First-principles data

PuRb2O2Cl4 (C2/m, monoclinic), (001) plane strained biaxially by +1.6% by GGA-PBEsol => maximum spin magnetic moment on a single atom 1.629 μB, strain-induced change in total energy 0.969 meV per atom, mean in-plane normal stress in the tension-positive convention 0.357 GPa
cobalt(II) chloride (Fm-3m, cubic) by MS2 (remark: not the ground state) => maximum spin magnetic moment on a single atom 2.544 μB [expt.: CoCl2 (rhombohedral, R-3m): ordered moment 3.1 μB (for Co, neutron diffraction)]
VSn4 (I-42m), -1% uniaxial strain along [100] by GGA-PBEsol (remark: doubtful) => maximum spin magnetic moment on a single atom 1.228 μB
AgFeSnSe4 (silver iron tin selenide) (Imma, orthorhombic), (001) plane strained biaxially by -1% by HSE => maximum spin magnetic moment on a single atom 1.347 μB
nickel(II) oxide (R-3m, rhombohedral), under uniaxial strain of +1.5% in the [1-100] direction, other dimensions fixed by GGA-PBEsol => maximum spin magnetic moment on a single atom 1.298 μB, strain-induced change in total energy 1.916 meV per atom, uniaxial normal stress (compression negative) 4.651 GPa [expt.: unstrained NiO (rhombohedral, R-3m): ordered moment 2 μB (for Ni, neutron diffraction)]
Ag2MnSiSe4 (I-4), on the lattice of Na2MnSiSe4 by HSE => maximum spin magnetic moment on a single atom 4.509 μB
MnBBiO (Pmc21) by HSE => maximum spin magnetic moment on a single atom 4.169 μB
BaCrF6 (barium chromium fluoride) (R-3m, rhombohedral), ferromagnetic (10-10) planes stacked antiferromagnetically by HSE => maximum spin magnetic moment on a single atom 1.933 μB
neptunyl(VI) fluoride (R-3m, rhombohedral), under uniaxial strain of +3% in the [11-20] direction, other dimensions fixed by rVV10+SOC => maximum spin magnetic moment on a single atom 0.841 μB, maximum absolute local orbital moment 0.582 μB
Cr5NiTe8 (chromium nickel telluride) (P2/m, monoclinic), under biaxial strain of -1.5% in the (001) plane, other dimensions fixed by HSE (remark: doubtful) => maximum spin magnetic moment on a single atom 3.452 μB
FeRb2Se2O6 (R-3m, rhombohedral), cell parameters taken from K2FeSe2O6 by OFR2 => maximum spin magnetic moment on a single atom 3.566 μB
beta-manganese pyrovanadate (C2/m, monoclinic), (001) plane strained biaxially by -2.4% by r²SCAN => maximum spin magnetic moment on a single atom 4.092 μB, strain-induced change in total energy 5.757 meV per atom, mean in-plane normal stress in the tension-positive convention -3.273 GPa [expt.: unstrained Mn2V2O7 (alpha, triclinic, P-1): ordered moment 5.19 μB (single crystal, for Mn, 4 K, single-crystal neutron diffraction refinement)]
CsRbNiBr5 (cesium rubidium nickel bromide) (Imm2, orthorhombic) by WC => maximum spin magnetic moment on a single atom 0.688 μB
KMnVF6 (P312) by LDA+U => maximum spin magnetic moment on a single atom 4.545 μB
EuFCl (P4/nmm, tetragonal), uniaxial [001] strain of -1% by HSE => maximum spin magnetic moment on a single atom 6.725 μB
GdNdO2 (gadolinium neodymium oxide) (R-3m, rhombohedral) by HSE => maximum spin magnetic moment on a single atom 6.912 μB